{"compound": "Ga3AlAs2Sb2", "space_group": "P3m1", "system": "-2% biaxial strain in the (11-20) plane", "method": "r²SCAN", "lowest optical phonon frequency at Γ (imaginary shown as negative) [1/cm]": 36.63}
{"compound": "AgIn2PSe2", "space_group": "I-4m2", "system": "+1% biaxial strain in the (001) plane", "method": "mBJ", "computed min. direct gap [eV]": 0.903}
{"compound": "MoSe2", "space_group": "P42/mnm", "method": "LDA", "computed band gap [eV]": 0.00, "measured": "MoSe2 (P63/mmc): band gap 1.2 eV (single crystal, optical absorption)"}
{"compound": "W4Rh", "space_group": "I4/mmm", "method": "PBEsol", "elastic constant C33 [GPa]": 360.6, "elastic constant C44 [GPa]": 119.6, "directionally averaged bare plasma frequency [eV]": 5.229, "ħω_p,ab [eV]": 5.393, "unscreened plasma frequency along c [eV]": 4.886, "direction-averaged ρλ [10⁻¹⁶ Ω m²]": 7.347}
{"compound": "CaMg2As2", "space_group": "P-3m1", "method": "HSE06", "computed min. direct gap [eV]": 2.440}
{"compound": "RbCeS2", "space_group": "R-3m", "system": "+2.4% uniaxial strain along [1-100]", "method": "r²SCAN", "largest local spin magnetic moment μ_spin [μ_B]": 1.000, "E_strained − E_unstrained [meV atom⁻¹]": 3.464, "uniaxial tensile stress (negative in compression) [GPa]": 1.550}
{"compound": "LaHf2Zn", "space_group": "P4/mmm", "method": "PBEsol", "average DOS within approximately ±0.2 eV of the Fermi level [states/eV per atom]": 0.639, "mean carrier speed at the Fermi energy [10⁵ m/s]": 3.398, "arithmetic mean of the Voigt and Reuss shear moduli [GPa]": 39.70, "modulus of elasticity (Hill average) [GPa]": 102.1, "elastic constant C11 [GPa]": 132.9, "elastic constant C12 [GPa]": 34.74}
{"compound": "NiAs-type chromium monotelluride", "method": "BEEF-vdW", "total magnetic moment per atom [μ_B/atom]": 2.00, "measured": "saturation moment per atom 1.065 μB (10 K, magnetisation against field)"}
{"compound": "2H-CrS2", "space_group": "P63/mmc", "system": "+3.6% shear strain between [11-20] and [0001]", "method": "HSE06+D3", "computed band gap [eV]": 1.29}
{"compound": "SrAlZn2Ga", "space_group": "Imm2", "method": "PBEsol", "polycrystalline P-wave velocity [km s⁻¹]": 4.676, "aggregate shear-wave velocity VS [km s⁻¹]": 2.760, "ΘD (elastic) [K]": 336.8}
{"compound": "PbSn5Se6", "space_group": "C2/m", "method": "TPSS", "remark": "doubtful: it includes the strain energy of another functional's geometry", "formation energy from the elements [eV per atom]": -0.51}
{"compound": "TaRh2", "space_group": "Cmcm", "system": "on the lattice of TaPt2", "method": "PBEsol+SOC", "computed band gap [eV]": 0.00}
{"compound": "Cu6MgAl", "space_group": "Fm-3m", "method": "HSE06", "computed band gap [eV]": 0.00}
{"compound": "wurtzite ZnS", "space_group": "P63mc", "method": "DSH", "computed band gap [eV]": 4.00, "measured": "band gap 3.91 eV (2H, 2 K, gap at Gamma)"}
{"compound": "Ni2Ag3", "space_group": "R-3m", "method": "SevenNet-l3i5 (machine-learned potential)", "lowest optical phonon frequency at Γ (imaginary shown as negative) [1/cm]": 46.03}
{"compound": "ScTiCu4GeAl", "space_group": "P4/mmm", "method": "PBEsol+DMFT", "largest screened d-shell local moment in the paramagnetic phase [μ_B]": 0.160, "maximum short-time (τ = 0) d-shell moment [μ_B]": 1.653, "effective mass enhancement": 1.105}